DFT results

PBEsol predicts that RbYCdAs<sub>2</sub> [Cmc2<sub>1</sub>] has a volume per atom of 26.7 A^3/atom. PET-OMat-S (machine-learned potential) predicts that CoNiSi4 [R-3m] has a volume per atom of 13.0 A^3/atom. PBEsol predicts that TiPdSi<sub>2</sub> [Pmn2<sub>1</sub>] has a volume per atom of 14.1 A^3/atom. As measured, CdO (Fm-3m) has a volume of 12.95 Å³/atom (diffraction). r²SCAN predicts that wurtzite CdO [P63mc] has a volume per atom of 16.5 A^3/atom. In experiments on GeBi2Te4 (R-3m), the volume is 29.61 Å³/atom (diffraction). rVV10 gives GeBi<sub>2</sub>Te<sub>4</sub> [R3m] a volume per atom of 34.1 A^3/atom. r2SCAN+rVV10 gives Mo<sub>3</sub>Co<sub>3</sub>SnGeSi<sub>2</sub> [Pm] a volume per atom of 14.4 A^3/atom. PBEsol gives SrAu<sub>2</sub>As<sub>2</sub> [P4/nmm] a volume per atom of 21.6 A^3/atom. PBEsol gives ordered W<sub>0.5</sub>Mo<sub>0.5</sub>Si<sub>2</sub> [C2/m] a volume per atom of 13.3 A^3/atom. In experiments on RbF (Fm-3m), the volume is 22.43 Å³/atom (diffraction). AM05 predicts that rock-salt rubidium fluoride [Fm-3m] has a volume per atom of 23.1 A^3/atom. LDA gives ordered In<sub>0.2</sub>Ga<sub>0.4</sub>Al<sub>0.4</sub>Sb<sub>0.2</sub>As<sub>0.8</sub> [Cm] a volume per atom of 24.4 A^3/atom. MACE-MPA-0+D3(BJ) (machine-learned potential) predicts that HfSn<sub>4</sub>S<sub>10</sub> [C2/m] has a volume per atom of 22.1 A^3/atom. PBEsol predicts that LaCoNi4 [Cmmm] has a volume per atom of 13.7 A^3/atom. rev-vdW-DF2 predicts that SrMgSe<sub>2</sub> [P4/mmm] has a volume per atom of 27.0 A^3/atom. PET-OMat-S (machine-learned potential) gives V<sub>6</sub>As<sub>5</sub>P [P-62m] a volume per atom of 15.0 A^3/atom. PBEsol gives ordered InP<sub>0.5</sub>As<sub>0.5</sub> [Cm] a volume per atom of 26.8 A^3/atom. PBE gives NbW6 [Fmmm] a volume per atom of 16.4 A^3/atom.